- rutile SnO2 (P42/mnm): GW (G0W0 from PBE) calculated electronic band gap 2.51 eV; vs experiment: band gap 3.8 eV (rutile, powder, UV-vis-NIR diffuse reflectance)
- WSSe, free-standing 2D crystal, 180°-twisted bilayer, S-on-Se stacking: DFT-HSE06 calculated electronic band gap 1.70 eV